DFT-r2SCAN predicts that As4BeSi2Zn in I-4 has a K0 of 80 GPa.

PBEsol, with the gap widened to HSE06's gives CdMgSe2 in Pna2_1 (carriers: electrons) an electronic part of the relative permittivity after widening the bandgap to that of HSE06 of 5.0 and a static relative permittivity εr with the bandgap opened to match HSE06 of 8.0.

DFT-r2SCAN gives Zr3TiN4 in Pm-3m a largest atom-resolved magnetic moment of 0.47 μB, a magnetization of 0.00 T, a magnitude of the spin polarization at the Fermi level of 0.00 % and a ferromagnetic stabilization energy relative to the lowest competing magnetic order of -23 meV per magnetic atom.

r2SCAN+rVV10 gives the (111) surface of Mg5In3 in Fmmm a surface energy γ of 0.81 J/m².

r2SCAN+rVV10, quasi-harmonic to first order predicts that Al2GeTe in I-42d has a thermal expansion coefficient along the c axis at 300 K calculated with r2SCAN of 4.9 ppm/K.

r2SCAN, an upper bound predicts that MgSe5Zn4 in Cmc2_1 has an energy gain from the polar distortion of 167.3 meV per atom and a polarisation switching energy barrier Eb of 167.3 meV per atom.

a calculation of effective masses (r2SCAN on HSE06's structure, without spin-orbit coupling) predicts that Be2MgSe3 in Cc has an electron density-of-states effective mass of 0.39 m_e, a hole density-of-states effective mass of 1.43 m_e, an average effective mass of holes of 0.78 m_e, a smallest vertical gap to the next band up among states near the conduction band edge of 1.49 eV, a m*e along the lightest axis of 0.31 m_e and a m*e along the heaviest axis of 0.57 m_e.

r2SCAN with independent particles and HSE06's gap, at 589 nm predicts that C2CuN3 in Cmcm has a birefringence Δn at 589 nm for a photon energy below the direct gap of 0.996 and a refractive index at 589 nm (for photon energies below the direct gap) of 2.11.

DFT-r2SCAN gives Hf2N3Sc in Immm a direction-averaged CLTE at 300 K (full QHA with r2SCAN) of 6.7 ppm/K and a fraction of the positive contribution to thermal expansion canceled by modes with negative Grüneisen parameters at 300 K (r2SCAN) of 0.00 %.

DFT-HSE06 predicts that B2C6Ca in Fmm2 has a computed bandgap energy of 1.02 eV.

DFT-HSE06 predicts that Cd2P4SiSn in I-4 has a κph(300 K) along a from HSE06 Boltzmann transport calculations of 13.56 W m⁻¹ K⁻¹, a κph,b (300 K, HSE06 BTE) of 13.56 W m⁻¹ K⁻¹, a κL,c (300 K, BTE, HSE06) of 12.42 W m⁻¹ K⁻¹, a phonon MFP at 50% of cumulative κL at 300 K from the HSE06 Boltzmann transport equation of 432.0 nm, an orientation-averaged phonon thermal conductivity at 300 K excluding phonon-isotope scattering (BTE with the HSE06 hybrid functional) of 13.58 W m⁻¹ K⁻¹ and a relative contribution of four-phonon processes to the scattering of heat-carrying modes at 300 K, from the Boltzmann transport equation with HSE06 of 9.9 %.

r2SCAN+rVV10 predicts that the (130) face of Cd4HgTe5 in I-4 has a surface energy γ of 0.43 J/m².

DFT-HSE06 predicts that Bi2CaTe4 in R-3m has a computed direct band gap of 1.08 eV.

As measured, Ni0.8Mn0.2 (alloy) has an ordered moment of 0.98 μB (for Mn, 96 K, in 20 kOe field, neutron diffuse scattering) and a saturation moment per atom of 0.43 μB (96 K, at elevated temperature, not extrapolated to 0 K, magnetization). DFT-r2SCAN predicts that MnNi4 in I4/m has a largest atom-resolved magnetic moment of 3.56 μB, a magnetization of 1.36 T, a magnitude of the spin polarization at the Fermi level of 58 % and a ferromagnetic stabilization energy relative to the lowest competing magnetic order of 57 meV per magnetic atom.

r2SCAN, with a core hole gives Ag6Al6Na in Immm a mean EB(Al 2p3/2) with the core hole included of 72.80 eV and a site-to-site spread in Al 2p3/2 binding energy (max − min) of 0.03 eV.

In experiments on MgO6V2 (C2/m), the formation enthalpy is -2202 kJ/mol, or -2.536 eV/atom (298 K). r2SCAN+U gives MgO6V2 in C2/c a formation energy of -2.55 eV per atom.

DFT-r2SCAN predicts that O6TiZr2 in P4_2/mnm has a K0 of 220 GPa.

DFT-r2SCAN predicts that Cd3SSe2 in Cc has an a-axis lattice thermal conductivity at 300 K (r2SCAN, phonon BTE) of 7.03 W m⁻¹ K⁻¹, a BTE-calculated b-direction phonon thermal conductivity κph at 300 K in r2SCAN of 6.24 W m⁻¹ K⁻¹, a κL,c(300 K) from DFT (r2SCAN) + phonon BTE of 6.99 W m⁻¹ K⁻¹, a phonon mean free path at 50% cumulative lattice thermal conductivity at 300 K (BTE, r2SCAN) of 222.7 nm, a r2SCAN-BTE orientationally averaged lattice thermal conductivity at 300 K in the isotopically pure limit of 6.82 W m⁻¹ K⁻¹ and a Γ_4ph/Γ_total of heat-carrying phonons at 300 K (r2SCAN, BTE) of 36.9 %.

DFT-HSE06 gives BiInS in C2/m a computed bandgap energy of 0.82 eV.

r2SCAN+rVV10 gives AsCuGeTe in Pca2_1 a D_calc of 5.87 g/cm3, a decomposition energy ΔEd (compound minus competing phases) of 26 meV per atom and a cohesion energy of 3.50 eV per atom.

r2SCAN+U predicts that CaMg14FeO16 in Pmmm has a net magnetic moment μ of 0.00 μB per atom.

DFT-r2SCAN predicts that Tc2WZr in Fm-3m has a net magnetic moment μ of 0.00 μB per atom.

Measurements on CaMg(CO3)2 (R-3) find a thermal conductivity of 4.3 W/(m K) (dolomite, single crystal, along c, 298 K). DFT-HSE06 predicts that dolomite CaMg(CO3)2 in R-3 (temperature: 300) has a κL,c (300 K, BTE, HSE06) of 6.15 W m⁻¹ K⁻¹.

DFT-r2SCAN gives Pb2S4Zr in Pbam a cell volume per atom of 25.5 Å^3/atom.

When CaO11Ta4 (P6322) is measured, the static permittivity is 30 (in the basal plane, LCR meter). r2SCANh predicts that calciotantite (CaO11Ta4) has a static dielectric constant of 35.9.

DFT-r2SCAN gives Cu3FeS4 in I-42m a modulus of elasticity in shear of 22 GPa and a Young's modulus (Y) of 61 GPa.

DFT-r2SCAN gives Fe3C-type Pd3Si an intraband plasma energy at the r2SCAN level of 2.79 eV, a r2SCAN resistivity of a square wire of width 8 nm at 300 K of 48.1 uOhm cm, a r2SCAN electron-phonon resistivity at 77 K in the Ziman approximation of 4.24 uOhm cm, an electron transport lifetime τtr at 300 K (Drude model, r2SCAN) of 26.2 fs, a phonon-limited TCR at 300 K of 0.360 % per K and a maximum-to-minimum directional resistivity ratio from the r²SCAN functional of 1.55.

r2SCAN+DMFT at 600 K with a fixed double counting, paramagnetic, with an assumed rate for phonons predicts that AlCoFe2 in Immm has a ρ_DMFT(600 K) of 123.2 uOhm cm and a DMFT thermopower in the paramagnetic state at 600 K of -5 μV/K.

r2SCAN with independent particles and r2SCANh's gap, where absorption reaches 1 per μm gives Cu2HgS3SiTe in Cm (gap: own, wavelength: 589, thickness: 500) (remark: by direct transitions alone, 0.11 eV above the indirect gap) a threshold energy hν for an absorption coefficient of 1 per micron of 1.25 eV.

r2SCAN+rVV10 predicts that the (101) surface of Li2HgTl in P4/mmm has a surface energy γ of 0.74 J/m².

a photodiode's simulation (drift-diffusion, with HSE06's gap and AMSET on r2SCAN's bands) predicts that Ca2CdSb2 in Pnma has a bandwidth (BW) as a photodiode of 13.39 GHz, a bandwidth-efficiency product (BEP) of 13.39 GHz and a photodiode saturation current density of 1726.5 A/cm².

DFT-r2SCAN gives AsCdIn3Te4 in P1 a static dielectric constant of 12.3.